With PBEsol, we obtain for SrC₂-I (+2.4% biaxial strain in the (110) plane) (remark: without LO-TO splitting) a highest Γ-point phonon frequency of 1847 cm⁻¹. As measured, unstrained SrC2 (I4/mmm) has a highest zone-centre phonon of 1847 cm⁻¹ (powder, Raman).